| crystal | space group | system | lab value | functional | remark | result |
|---|---|---|---|---|---|---|
| Li9O4 | #162 | - | - | r2SCAN | - | K_0 73 GPa |
| Ag2Pb2Te2Se | #166 | - | - | Meep, on r²SCAN+rVV10 with the gap of HSE06 | - | polarization extinction ratio (PER) of the wire grid at 365 nm 37.9 dB; 365 nm transmittance as a wire-grid polarizer 66 % |
| GeBrCl2 | #62 | spin polarisation off | - | r²SCAN+rVV10 | - | enthalpy of formation -0.68 eV/atom |
| Zn2Mo5Te12 | #42 | - | - | r²SCAN+rVV10 | - | volume per atom 27.0 Å³/atom |
| Pd2Ga3Ge | #115 | spin-orbit: if heavy | - | r2SCAN | - | r2SCAN logarithmically averaged phonon energy ħω_log, with the spin-orbit coupling correction if any 8.8 meV; intrinsic London penetration depth from r²SCAN, with any correction for spin-orbit coupling 37 nm; clean-limit coherence length (r2SCAN, with any SOC correction) 285 nm; superconducting gap variation across the Fermi surface (r2SCAN, SOC-corrected where applicable) 29 %; λ⟨ω²⟩ (r2SCAN, with any SOC correction) 117 meV² |
| Li3Sn3Ge2 | #193 | - | - | r²SCAN, for the best-conducting or the mean polarisation | - | first plasmon energy E_p (best-conducting or mean polarisation) 13.84 eV |
| pyrite-type NiP2 (100) | - | spin polarisation off | - | r2SCAN | - | surface energy γ 1.14 J m⁻² |
| SbOCl2 | #70 | - | - | HSE06+D3 | - | net spin moment 0.00 μ_B/atom |
| CuHgCdAlTe4 | #82 | - | - | HSE06 | - | calculated band gap 1.41 eV |
| AgGa2P5 | I-42m | - | - | HSE06+D3 | - | calculated smallest direct band-gap energy E_g,dir 1.62 eV; calculated band gap with SOC 1.62 eV; calculated density 4.37 g/cm³; signed distance to the hull of all other phases (positive above) 87 meV per atom |
| TiNb2 (01-11) | #164 | - | - | r²SCAN+rVV10 | - | workfunction 4.62 eV |
| NaCd14In | #38 | - | - | r2SCAN | - | calculated band gap 0.00 eV |
| Li2BiSbSe2S2 | #166 | - | - | optB88-vdW | - | net spin moment 0.00 μ_B/atom |
| Cs2Mg8Te9 | #221 | - | - | r²SCAN+rVV10 | - | shear modulus of elasticity 10 GPa; E 26 GPa |
| CsB2C12 (0001) | #175 | - | - | r2SCAN | perhaps lowered by a distortion | surface energy γ 0.27 J m⁻² |
| Ag4Zn | #198 | - | - | r2SCAN | - | volume per atom 16.8 Å³/atom |
| LiTiO(AsO4) | #15 | - | - | the Bethe-Salpeter equation (on r²SCAN's bands) | - | BSE-calculated electron–hole binding energy of the lowest-lying spin-singlet exciton 1.005 eV; energy offset ΔE of the lowest optically bright exciton from the lowest singlet state 0.000 meV; energy of the first non-dark singlet exciton relative to the lowest singlet 0.000 meV; total oscillator strength of the lowest bright exciton 2.05 per nm³; polarization-maximized oscillator strength of the lowest bright excitonic transition 6.2 per nm³; singlet–triplet exchange splitting of the lowest exciton 74.8 meV |
| Mg2FeSbO6 | #146 | - | - | r²SCAN+U | without scattering by spins | a-axis lattice thermal conductivity κ_lat at 300 K (r2SCAN+U, phonon BTE) 11.95 W/mK; lattice contribution to the thermal conductivity along b at 300 K (Peierls–Boltzmann equation, r2SCAN with a Hubbard U correction) 11.95 W/mK; phonon thermal conductivity in the c direction at 300 K from the BTE with r2SCAN+U force constants 12.90 W/mK; largest eigenvalue of κ_lat (r2SCAN+U, phonon BTE, T = 300 K) 12.90 W/mK; directionally averaged isotopically pure lattice thermal conductivity κ_lat at 300 K from the Boltzmann transport equation with r²SCAN+U 12.36 W/mK |
| BaSrPH | #12 | - | - | r²SCAN+rVV10 | - | enthalpy of formation -1.07 eV/atom |
| CoAsS | #61 | - | CoAsS (Pca21): volume = 14.51 Å³/atom (diffraction) | r2SCAN | - | volume per atom 14.5 Å³/atom |
| K4RuF6 | #167 | - | - | r2SCAN | - | shear modulus of elasticity 20 GPa; E 50 GPa |
| A15 Mo3Ge | #223 | - | - | r²SCAN, with independent particles | - | film extinction coefficient at 193 nm 2.68; index of refraction of the film at 193 nm 2.00; layer thickness d (OD = 3, λ = 193 nm) 39 nm |
| Sc4Rh3Ir | #123 | - | - | r2SCAN | - | enthalpy of formation -1.09 eV/atom |
| LiZnInN2 | #115 | - | - | HSE06 | - | net spin moment 0.00 μ_B/atom |